Computed values

We ran DFT-PBEsol on Zn3Ni2IrZr3 [P-62m] and found that its atomic volume is 15.5 Å³ per atom.

When Ni2Pt5Co2Fe [P4/mmm] is calculated with EAM (force field), the atomic volume is 12.8 Å³ per atom.

When Bi3Sr2 [Immm] is calculated with DFT-PBEsol, the atomic volume is 34.4 Å³ per atom. Experiment gives Bi3Sr2 (Pnna) a volume of 35.03 Å³/atom (diffraction).

When Y4InS3 [I4/mmm] is calculated with DFT-r2SCAN, the atomic volume is 23.5 Å³ per atom.

When MgCa4Te5 [Immm] is calculated with optB88-vdW, the atomic volume is 31.4 Å³ per atom.

When CsMgBr3 [P63/mmc] is calculated with DFT-PBEsol, the atomic volume is 32.0 Å³ per atom.

We ran DFT-PBEsol on SnPd5 [C2/m] and found that its atomic volume is 15.3 Å³ per atom.

When Cu4Au3Rh [C2/m] is calculated with PET-MAD-S 1.6 (machine-learned potential), the atomic volume is 14.1 Å³ per atom.

We ran DFT-r2SCAN on Cu5Ag [Amm2] and found that its atomic volume is 12.5 Å³ per atom.

When BiSc2La2Sb [I4mm] is calculated with DFT-HSE06, the atomic volume is 29.2 Å³ per atom.

We ran BEEF-vdW on Al3Zn2AuY3 [P-62m] and found that its atomic volume is 20.7 Å³ per atom.

We ran DFT-PBEsol on Ag3PO4 (silver(I) phosphate) [R3c] and found that its atomic volume is 13.4 Å³ per atom. When Ag3PO4 (P-43n) is measured, the volume is 13.68 Å³/atom (diffraction).

When Pd2YSb [P63/mmc] is calculated with DFT-PBEsol, the atomic volume is 19.6 Å³ per atom.

When MnCo2Ni4Pt [Fmm2] is calculated with MACE-MPA-0 (machine-learned potential), the atomic volume is 12.0 Å³ per atom.

When Cd2Pb2SnS5 [Cm] is calculated with DFT-r2SCAN, the atomic volume is 24.0 Å³ per atom.

When BaZrO3 (BZO) [I4/mcm] is calculated with DFT-HSE06, the atomic volume is 14.7 Å³ per atom. When BaZrO3 (Pm-3m) is measured, the volume is 14.73 Å³/atom (diffraction).

When Co2NiPt3Si6 [Pm] is calculated with DFT-r2SCAN, the atomic volume is 12.9 Å³ per atom.

When In3Zr2 [P4/m] is calculated with DFT-PBEsol, the atomic volume is 21.5 Å³ per atom.

We ran vdW-DF2 on Pt6SnPb [P4/mmm] and found that its atomic volume is 19.3 Å³ per atom.

When GaAl4P2As3 [R3m] is calculated with DFT-r2SCAN, the atomic volume is 21.9 Å³ per atom.

We ran DFT-PBEsol on In3Ru [P42/mnm] and found that its atomic volume is 22.0 Å³ per atom.

We ran PET-MAD-S 1.6 (machine-learned potential) on In2Rb2PoTe [P-1] and found that its atomic volume is 40.4 Å³ per atom.

We ran DFT (LDA) on SnNaF2Br [P21/m] and found that its atomic volume is 19.3 Å³ per atom.

We ran DFT-HSE06 on ZrAg3KSe2S2 [Cmm2] and found that its atomic volume is 28.9 Å³ per atom.

We ran DFT-PBEsol on Ga4YLaCa2Si4 [C2/m] and found that its atomic volume is 20.7 Å³ per atom.

When InAuNi2 [I-4m2] is calculated with DFT-r2SCAN, the atomic volume is 14.5 Å³ per atom.

When Al5CoIr4 [P4/mmm] is calculated with DFT-r2SCAN, the atomic volume is 13.0 Å³ per atom.

When Mo4W5 [I4/mmm] is calculated with DFT-PBEsol, the atomic volume is 15.6 Å³ per atom.

When Co4Fe4SiGe3 [Pm] is calculated with DFT-r2SCAN, the atomic volume is 11.8 Å³ per atom.

We ran DFT-r2SCAN on PtIr3B8 [Fmm2] and found that its atomic volume is 9.7 Å³ per atom.

We ran PET-OMAD-S (machine-learned potential) on Nb2WMo3 [Cmmm] and found that its atomic volume is 16.0 Å³ per atom.

We ran r²SCAN+D3(BJ) on ZrW2MoS8 [Pmm2] and found that its atomic volume is 18.9 Å³ per atom.